Simulation summary

Compound	Symmetry	System	Method	Remark	Result	experimental value
monoclinic W$_{2}$MoS$_{6}$	Cm	-	PET-MAD-S 1.6+D3(BJ) (machine-learned potential)	-	atomic volume 18 A^3/atom	-
AlCl3	C2/m	isolated sheet, 3 layers thick	PBEsol+D3(BJ)	-	EA 2.6 eV	-
monoclinic ScAl$_{7}$N$_{8}$	Cm	Hg$_{Al}$ (site 3 of 5), x_Hg = 14.3%	PBE0	-	calculated largest gap near E$_{F}$ 2.457 eV; calculated energy separation between the highest filled and lowest empty states 0.000 eV; total magnetic moment per cell 1 Bohr magnetons; largest single-site spin moment (m$_{max}$) 0.224 Bohr magnetons	-
monoclinic Ti$_{3}$CN$_{2}$	C2/m	-	LDA	-	DOS within ~0.4 eV of E$_{F}$ 0.355 states/eV per atom	-
rhombohedral ZnSiPAs(11$\bar{2}$0) slab	R3m	5.8 Å slab	PBE	-	E$_{surf}$ 0.4 J m-2	-
cubic NiO	-	-	PET-OMat-S (machine-learned potential)	not the ground state	atomic volume 9 A^3/atom	volume 9.12 Å³/atom (diffraction)
monoclinic Ni$_{3}$Sn$_{4}$(001) slab	C2/m	10.0 Å slab	PBEsol	-	DOS within ~0.2 eV of E$_{F}$ 0.571 states/eV per atom	-
rock-salt ZrN(001) slab	-	9.2 Å slab	PBE	-	nearest-neighbor distance averaged over all atoms 2.222 Å; film thickness measured between the outermost atomic centers 6.972 Å; shortest interatomic distance 2.142 Å	-
SnSiGe2S4Se4	Pm	neutral Sn-on-S antisite (next to 2 Ge and 1 Si), 24-atom cell	PBE+D3(BJ)	-	DOS within ~0.4 eV of E$_{F}$ 0.242 states/eV per atom	-
tetragonal K$_{2}$MgZnF$_{6}$	I4/mmm	Na$_{K}$, sublattice concentration 1/6	PBE+D4	-	ΔE$_{sub}$ 0.5 eV	-
In5AlAs6	Cm	neutral As-on-In antisite (site 1 of 5), 36-atom cell, from the pure elements	PBEsol	-	formation enthalpy 1.6 eV	-
monoclinic NbWMo$_{2}$S$_{8}$	Cm	2D slab, 1 ML	PBE+D3(BJ)	-	ΔH$_{f}$ -0.9 eV per atom	-
Cd6SeSTe4	P3	-	r2SCAN	-	ΔH$_{f}$ -0.6 eV per atom	-
BP	P63/mmc	sheet, 2 layers	MS2	doubtful: the k-points may have missed a band edge, or a crossing of bands	ionization potential (IP) 5.3 eV	-
rhombohedral Cu$_{5}$Zn$_{2}$	R$\bar{3}$m	-	PBE	-	atomic volume 13 A^3/atom	-
trigonal CdHgSeTe(11$\bar{2}$0) slab	P3m1	9.1 Å slab	r2SCAN	-	EA 4.2 eV	-
monoclinic Au$_{3}$Ag	C2/m	-	PBE+D3(BJ)	-	DOS within ~0.4 eV of E$_{F}$ 0.273 states/eV per atom	-
monoclinic InGa$_{3}$Se$_{4}$	Cm	-	r2SCAN+D3(BJ)	-	atomic volume 26 A^3/atom	-
monoclinic BaSr$_{3}$Pb$_{4}$	Cm	-	PET-OMat-S (machine-learned potential)	-	ΔH$_{f}$ -0.6 eV per atom	-
orthorhombic NbRu$_{3}$O$_{8}$	Cmmm	v$_{Ru}^{0}$ (site 2 of 2), relative to the pure elements, supercell of 24 atoms	PBE	-	formation enthalpy 2.4 eV	-
monoclinic Li$_{4}$AlGa$_{3}$O$_{8}$	C2	-	LDA	doubtful	directionally averaged hole effective mass (harmonic mean) 2.320 mₑ	-
monoclinic MgCdZn$_{4}$O$_{6}$	Cm	-	HSE06	-	calculated E$_{g}$ 2.4 eV	-
InAlPSb	R3m	-	r2SCAN	-	a-axis length 4.275 Å; length of lattice vector c 20.82 Å	-
Si6C5Sn	Pmm2	-	GFN1-xTB (tight binding)	-	DOS within ~0.4 eV of E$_{F}$ 0.135 states/eV per atom	-
AlFe2Si	Fm-3m	(110) surface, 3.9 Å film	PBEsol	doubtful	DOS within ~0.2 eV of E$_{F}$ 2.158 states/eV per atom	-
tetragonal SrAl$_{4}$(100) slab	I4/mmm	6.6 Å slab	PBEsol	-	nearest-neighbor distance averaged over all atoms 2.803 Å; film thickness measured between the outermost atomic centers 4.721 Å; shortest interatomic distance 2.612 Å	-
rhombohedral ScAlN$_{2}$	R$\bar{3}$m	Hg$_{Al}$, sublattice concentration 1/8	r2SCAN+rVV10	-	total magnetic moment per cell 1 Bohr magnetons; largest single-site spin moment (m$_{max}$) 0.141 Bohr magnetons	-
orthorhombic PtGa$_{4}$(110) slab	Ccce	7.6 Å slab	r2SCAN	-	WF 4.3 eV	-
monoclinic NiSbSe$_{4}$	P2/m	Sb$_{i}^{0}$, relative to the pure elements, supercell of 24 atoms	PBE	doubtful: it includes the strain energy of another functional's geometry	formation enthalpy 2.0 eV	-
trigonal MgCd$_{2}$ZnS$_{4}$(11$\bar{2}$0) slab	P3m1	8.0 Å slab	revPBE+D3(BJ)	-	EA 3.7 eV	-
monoclinic Li$_{2}$ScBiS$_{4}$(010) slab	C2/m	7.6 Å slab	LDA	-	ionization potential (IP) 5.6 eV	-
FeSi-type RuSi	P213	neutral Si vacancy, 32-atom cell, Ru-rich	PET-OMAD-S+D3(BJ) (machine-learned potential)	-	formation enthalpy 2.0 eV	-